Simulation summary

1. CuMoTi6 [Pmmm]: HISS volume 16.1 Å³/atom
2. As3Cd2PSi2 [C2], P1 ordered phase, 67% dissimilar pairs: r²SCAN volume 23.2 Å³/atom
3. CrMn3Ni2 [Amm2], pressurized to 4 GPa: MEAM (force field) volume 11.6 Å³/atom
4. CoPu2 [P-62m]: PET-OMat-S (machine-learned potential) (remark: doubtful: it relaxed to a cell whose proportions differ from the given one's by over 8%) volume 20.4 Å³/atom
5. Be2F3I [Cm], +1.5% strain applied along the [010] axis: rev-vdW-DF2 volume 19.2 Å³/atom
6. LuO8ScTa2 [P2], (100) biaxial strain, ε = +1.5%: r²SCAN volume 12.3 Å³/atom
7. Nb12O29 [C2/m], -1.6% biaxial strain in the (100) plane: GGA-PBEsol volume 13.7 Å³/atom [expt.: unstrained Nb12O29 (C2/m): volume 13.96 Å³/atom (diffraction)]
8. SSb4Se3Te2 [R3m], (0001) biaxial strain, ε = -3%: rev-vdW-DF2 volume 27.5 Å³/atom
9. 1T-PtS2 [P-3m1], +3% biaxial strain in the (10-10) plane: LDA volume 17.3 Å³/atom [expt.: unstrained PtS2 (P-3m1): volume 18.26 Å³/atom (diffraction)]
10. Cd2In3TaZn [C2/m]: MACE-MPA-0 (machine-learned potential) volume 22.2 Å³/atom
11. alpha-strontium metasilicate [C2/c]: rigid-ion Morse (force field) volume 15.4 Å³/atom [expt.: volume 14.92 Å³/atom (293 K, diffraction)]
12. Li2NaP2Y [P-3m1]: MACE-MPA-0 (machine-learned potential) volume 18.1 Å³/atom
13. Mg6O8Sn [Fm-3m], (001) biaxial strain, ε = +0.75%: GGA-PBEsol volume 10.5 Å³/atom
14. FeMg2N4Ta [P2/m]: GGA-PBEsol (remark: not the ground state) volume 9.5 Å³/atom
15. AuO2Sb [R-3m]: r²SCAN volume 17.2 Å³/atom
16. CoPd6PtSi8 [Pm]: MACE-MPA-0 (machine-learned potential) volume 14.4 Å³/atom